Formula	Symmetry	Case	Theory	Result	measured
Ag3In	Pmmn	(100) surface, 9.4 Å film	GGA-PBEsol	vacuum work function 4.5 eV	-
BaNiO2	P3121	-	r²SCAN+rVV10	cell volume per atom 16 A^3/atom	BaNiO2 (Cmcm): volume 15.58 Å³/atom (diffraction)